DFT results

Experimentally, undoped RuSi (P213) has a band gap of 0.31 eV (activated resistivity). Within hybrid DFT (HSE06), a substitutional Co impurity at the Si site (CoSi) in FeSi-type RuSi (P2₁3, cubic) (1 out of 16) is found to have a theoretical largest energy gap near the Fermi level of 0.263 eV, a theoretical energy separation between the highest filled and lowest empty states of 0.263 eV, a M_tot per cell of 5 μB and a max. atomic spin moment ms of 2.587 μB.

A neutral N-site vacancy (VN) (site 2 of 8) in ordered Sc₀.₃₇₅Ga₀.₁₂₅Al₀.₅N (Cm, monoclinic) (supercell of 32 atoms) was studied in hybrid DFT (HSE06) (remark: doubtful), where its theoretical largest energy gap near the Fermi level equals 1.101 eV, its M_tot per cell equals 0.333 μB and its max. atomic spin moment ms equals 0.026 μB.

Within DFT (r2SCAN), Ra₂ZrO₄ (I4/mmm, tetragonal) is found to have a theoretical largest energy gap near the Fermi level of 3.537 eV and a theoretical energy separation between the highest filled and lowest empty states of 3.537 eV.

CdZn2S2Te (Imm2) was studied in DFT (LDA), where its theoretical largest energy gap near the Fermi level equals 0.393 eV and its theoretical energy separation between the highest filled and lowest empty states equals 0.393 eV.

Within DD-RSH-CAM, a substitutional Sn impurity at the Mg site (SnMg) in alpha-Mg₂C₃ (1 out of 12) is found to have a theoretical largest energy gap near the Fermi level of 2.620 eV and a theoretical energy separation between the highest filled and lowest empty states of 2.620 eV.

A neutral S-on-Se antisite (site 1 of 3) in Ga8Se3S5 (P1) (32-atom cell) was studied in PBEsol+D3(BJ), where its theoretical largest energy gap near the Fermi level equals 1.288 eV and its theoretical energy separation between the highest filled and lowest empty states equals 1.288 eV.

Within hybrid DFT (HSE06), Ruddlesden-Popper Ba₂ZrO₄ (I4/mmm, tetragonal) is found to have a theoretical largest energy gap near the Fermi level of 4.606 eV and a theoretical energy separation between the highest filled and lowest empty states of 4.606 eV.

A neutral Sb-on-Se antisite (SbSe) in CrSbSe (P2₁3, cubic) (supercell of 24 atoms) was studied in DFT (LDA) (remark: doubtful: the moment doesn't fit the electron count, so bands are partly filled on this k-mesh), where its theoretical largest energy gap near the Fermi level equals 0.265 eV and its theoretical energy separation between the highest filled and lowest empty states equals 0.000 eV.

Within DFT-PBEsol, a neutral I-site vacancy (VI) (site 2 of 2) in RbScTl₂I₆ (R3, rhombohedral) (supercell of 30 atoms) is found to have a theoretical largest energy gap near the Fermi level of 2.361 eV and a theoretical energy separation between the highest filled and lowest empty states of 0.000 eV.

Within hybrid DFT (HSE06), a substitutional Ag impurity at the Mg site (AgMg) (next to 5 S and 1 Se) in ordered MgPbS₁.₇₅Se₀.₂₅ (C2/m, monoclinic) (1 out of 8) is found to have a theoretical largest energy gap near the Fermi level of 1.092 eV and a theoretical energy separation between the highest filled and lowest empty states of 0.000 eV.

Within r²SCAN+rVV10, Au substituting for Hg (site 1 of 2) in MgCd3Hg2S6 (Cm) (1 in 6) is found to have a theoretical largest energy gap near the Fermi level of 0.798 eV and a theoretical energy separation between the highest filled and lowest empty states of 0.000 eV.

Within DFT-PBEsol, a substitutional Ca impurity at the Cu site (CaCu) in Cu₂CdGeTe₄ (I4̄2m, tetragonal) (1 out of 8) is found to have a theoretical largest energy gap near the Fermi level of 0.346 eV and a theoretical energy separation between the highest filled and lowest empty states of 0.000 eV.